Calculated properties

When RbKCsRhH6 (P3m1) is calculated with HSE, the calculated E_gap is 2.98 eV.

We ran r²SCAN on orthorhombic Sc-Zr-Ti-Co compound Sc3Zr2TiCo6 (#65) (-2.4% biaxial strain in the (001) plane) (remark: doubtful) and found that its D(E) averaged from about 0.4 eV below to about 0.4 eV above E_F is 0.410 states/eV per atom, its spin polarization near the Fermi level is 50.20 %, its largest local magnetic moment (spin contribution) is 1.220 Bohr magnetons, its strain-induced change in total energy is 15.01 meV atom⁻¹ and its direction-averaged in-plane stress σ_ip (positive for tension) is -6.740 GPa.

We ran WC on LuCoH6 (R-3m) and found that its calculated smallest valence-to-conduction band gap at the same k-point is 1.879 eV.

When trigonal Cd6Hg2Se5Te3 (#156) is calculated with Stillinger-Weber (force field) (remark: without LO-TO splitting), the ω_max(Γ) is 247 1/cm.

We ran r²SCAN on Pt3Al (Pm-3m) (-2.4% biaxial strain in the (001) plane) (remark: doubtful) and found that its strain-induced change in total energy is 20.87 meV atom⁻¹.

When Zr3GeO8 (C2/m) is calculated with r²SCAN, the lowest ω_opt(Γ) (< 0 if imaginary) is 65.33 1/cm.

We ran PET-OMat-S (machine-learned potential) on KLaS2 (R-3m) (-3% uniaxial strain along [1-100]) (remark: without LO-TO splitting) and found that its ω_max(Γ) is 239 1/cm.

When orthorhombic Si3CSn2 (#44) (-1.5% biaxial strain in the (100) plane) is calculated with GGA-PBEsol, the lowest ω_opt(Γ) (< 0 if imaginary) is 53.14 1/cm.

When HgSiTe (Pmn21) is calculated with GGA-PBEsol, the cell volume per atom is 25.3 Å³ per atom.

Experimentally, PbHfO3 (Pbam) at ambient pressure has a volume of 14.12 Å³/atom (diffraction). We ran PET-MAD-S 1.6 (machine-learned potential) on rhombohedral lead hafnium oxide PbHfO3 (#160) (at 5 GPa) and found that its cell volume per atom is 13.9 Å³ per atom.

When orthorhombic Be2PN3 (#36) is calculated with GGA-PBEsol, the hole effective mass (harmonic mean over directions) is 0.967 m_e, the G_VRH is 182.3 GPa, the Hill-averaged Young's modulus is 431.0 GPa, the highest Gamma-point phonon wavenumber of the calculated cell is 1013 1/cm, the Poisson's ratio (Hill) is 0.182 and the polycrystalline P-wave velocity is 12.05 km/s.

When trigonal Ti2CN4 (#164) (on the lattice of Hf2CN4) is calculated with r2SCANh+SOC, the calculated E_gap is 1.47 eV.

We ran TM on hexagonal Ni-Hf-Al compound Ni6HfAl (#187) and found that its cell volume per atom is 11.7 Å³ per atom.

We ran HSE on tetragonal W-Mo-Co compound WMo2Co2 (#107) and found that its calculated E_gap is 0.00 eV.

When cubic francium potassium lanthanum iodide Fr2KLaI6 (#225) is calculated with r2SCAN+D3(BJ), the ΔH_f is -1.95 eV/atom.

When orthorhombic Zr-Li-Cu compound Zr4LiCu (#65) is calculated with MACE-MPA-0 (machine-learned potential), the G_VRH is 34.47 GPa, the Hill-averaged Young's modulus is 90.16 GPa, the Poisson's ratio (Hill) is 0.308, the polycrystalline P-wave velocity is 4.526 km/s, the transverse elastic wave velocity in the polycrystal is 2.385 km/s and the Debye temperature (elastic) is 293.0 K.

In the lab, CdSe (P63mc) shows a volume of 28.05 Å³/atom (diffraction). When CdSe (Fm-3m) is calculated with MS-B86bl, the cell volume per atom is 23.3 Å³ per atom.

We ran r2SCAN+D4 on rhombohedral cadmium zinc selenide Cd3Zn4Se7 (#160) (+1% biaxial strain in the (0001) plane) and found that its strain-induced change in total energy is 1.609 meV atom⁻¹ and its direction-averaged in-plane stress σ_ip (positive for tension) is 1.019 GPa.

When cubic lithium gold chloride Li4AuCl3 (#221) is calculated with GGA-PBEsol, the ΔH_f is -1.37 eV/atom.

We ran r2SCAN+SOC on Hf2AlN MAX phase (#194) and found that its D(E) averaged from about 0.2 eV below to about 0.2 eV above E_F is 0.331 states/eV per atom.

We ran PBEsol+DMFT on tetragonal calcium palladium phosphide CaPd2P4 (#139) and found that its largest long-lived d-shell local moment in the paramagnetic state is 0.018 Bohr magnetons, its instantaneous d-shell moment (maximum over sites) is 0.714 Bohr magnetons and its quasi-particle mass in units of the bare band mass is 1.014.

We ran SevenNet-l3i5 (machine-learned potential) on Sc3InO6 (P-3m1) (remark: without LO-TO splitting) and found that its ω_max(Γ) is 598 1/cm.

We ran r²SCAN on orthorhombic InAlB2Sb2P2 (#25) and found that its mean Sb–neighbor distance (2 nearest neighbors) is 2.376 Å.

When hexagonal tantalum hafnium boride Ta2HfB6 (#191) is calculated with SevenNet-0 (machine-learned potential), the ΔH_f is -0.83 eV/atom.